First-principles data

[r2SCAN+rVV10] Ge3Bi2Te6 [R3m], external pressure of 4 GPa: unit cell dimension a = 4.139 Å, c-axis lattice parameter = 61.85 Å, density = 7.606 g/cc, mean distance to the closest neighbouring atom = 2.898 Å, smallest first-neighbour distance of germanium = 2.765 Å, d_max from Ge to its first coordination shell = 2.781 Å [measured: Ge3Bi2Te6 (R3m) at ambient pressure: density = 7.15 g/cm³ (directly measured density); Ge3Bi2Te6 (R3m) at ambient pressure: a = 4.273 Å (powder X-ray diffraction)]
[DFT (r2SCAN)] Pd6MnNiS8 [P2/m], uniaxial strain ∥ [100]: -0.5%: unit cell dimension a = 6.354 Å, unit-cell edge length b = 6.617 Å, c-axis lattice parameter = 6.542 Å, density = 6.095 g/cc, mean distance to the closest neighbouring atom = 2.306 Å, smallest first-neighbour distance of nickel = 2.204 Å
[HSE06+D3] In2GaSe2S [P3m1], external pressure of 0.5 GPa: unit cell dimension a = 3.869 Å, c-axis lattice parameter = 24.67 Å, density = 5.080 g/cc, mean distance to the closest neighbouring atom = 2.535 Å, smallest first-neighbour distance of sulfur = 2.511 Å, d_max from S to its first coordination shell = 2.512 Å
[hybrid DFT (HSE06)] Ca2OsBiO6 [R-3], (0001) plane strained biaxially by -1%: unit cell dimension a = 5.797 Å, c-axis lattice parameter = 14.04 Å, density = 7.013 g/cc, mean distance to the closest neighbouring atom = 2.070 Å, smallest first-neighbour distance of oxygen = 1.969 Å, d_max from O to its first coordination shell = 1.969 Å
[DFT (r2SCAN)] MnCr2GeS6 [R3], ordered R3 structure with 25% unlike-atom pairs: unit cell dimension a = 6.130 Å, c-axis lattice parameter = 16.52 Å, density = 3.928 g/cc, mean distance to the closest neighbouring atom = 2.397 Å
[DFT (PBEsol)] Mg6MnAs2 [P-62m], uniaxial strain ∥ [0001]: -1.5%: unit cell dimension a = 7.196 Å, c-axis lattice parameter = 3.925 Å, density = 3.308 g/cc, mean distance to the closest neighbouring atom = 2.765 Å, smallest first-neighbour distance of arsenic = 2.712 Å, d_max from As to its first coordination shell = 2.944 Å
[DFT (r2SCAN)] Hf2TiMo9 [Immm]: unit cell dimension a = 4.502 Å, unit-cell edge length b = 9.076 Å, c-axis lattice parameter = 9.616 Å, density = 10.72 g/cc, mean distance to the closest neighbouring atom = 2.709 Å
[DFT (r2SCAN)] TiIrGe [P-6m2]: unit cell dimension a = 4.254 Å, c-axis lattice parameter = 2.865 Å, density = 11.57 g/cc, mean distance to the closest neighbouring atom = 2.585 Å
[DFT (r2SCAN)] Ti3Co7 [C2/m], at 5 GPa: unit cell dimension a = 12.96 Å, unit-cell edge length b = 3.577 Å, c-axis lattice parameter = 4.980 Å, density = 8.235 g/cc, mean distance to the closest neighbouring atom = 2.428 Å, smallest first-neighbour distance of titanium = 2.373 Å
[r2SCAN+rVV10] C2H12B2N2 [P2_1/c]: unit cell dimension a = 4.497 Å, unit-cell edge length b = 6.696 Å, c-axis lattice parameter = 9.608 Å, density = 1.110 g/cc, mean distance to the closest neighbouring atom = 1.113 Å, lattice angle β of the conventional cell = 117.6 degrees [measured: a = 4.576, b = 6.811 Å (single crystal, 100 K, single-crystal diffraction, on the paper's own axes)]
[hybrid DFT (HSE06)] ZnNbVO6 [Cm], uniaxial strain ∥ [100]: -2%: unit cell dimension a = 9.350 Å, unit-cell edge length b = 3.665 Å, c-axis lattice parameter = 6.585 Å, density = 4.831 g/cc, mean distance to the closest neighbouring atom = 1.792 Å, smallest first-neighbour distance of oxygen = 1.610 Å
[DFT (PBEsol)] IrMn [P4/mmm], +1% biaxial strain in the (001) plane: unit cell dimension a = 2.687 Å, c-axis lattice parameter = 3.550 Å, density = 16.02 g/cc, mean distance to the closest neighbouring atom = 2.600 Å, smallest first-neighbour distance of manganese = 2.600 Å, d_max from Mn to its first coordination shell = 2.687 Å [measured: unstrained IrMn (P4/mmm): a = 2.726, c = 3.643 Å (diffraction)]
[hybrid DFT (HSE06)] ordered MgTiIrIn0.5Al0.5 [P-4m2], (001) plane strained biaxially by +1%: unit cell dimension a = 4.478 Å, c-axis lattice parameter = 6.272 Å, density = 8.855 g/cc, mean distance to the closest neighbouring atom = 2.707 Å, smallest first-neighbour distance of titanium = 2.680 Å, d_max from Ti to its first coordination shell = 3.166 Å
[DFT (r2SCAN)] Y4Hf3Zr3O18 [Cm], at 5 GPa: unit cell dimension a = 16.60 Å, unit-cell edge length b = 5.791 Å, c-axis lattice parameter = 9.887 Å, density = 6.297 g/cc, mean distance to the closest neighbouring atom = 2.073 Å, smallest first-neighbour distance of oxygen = 1.981 Å
[DFT (PBEsol)] Ruddlesden-Popper distrontium titanate, (001) plane strained biaxially by +1%: unit cell dimension a = 3.915 Å, c-axis lattice parameter = 12.44 Å, density = 5.002 g/cc, mean distance to the closest neighbouring atom = 2.102 Å, smallest first-neighbour distance of titanium = 1.957 Å, d_max from Ti to its first coordination shell = 1.972 Å [measured: unstrained Sr2TiO4 (I4/mmm): density = 4.7 g/cm³; unstrained Sr2TiO4 (K2NiF4 type, I4/mmm): a = 3.886, c = 12.597 Å]
[DFT (PBEsol)] Mn2FePtNi8 [Cm]: unit cell dimension a = 8.711 Å, unit-cell edge length b = 5.031 Å, c-axis lattice parameter = 6.147 Å, density = 10.24 g/cc, mean distance to the closest neighbouring atom = 2.472 Å, lattice angle β of the conventional cell = 90.01 degrees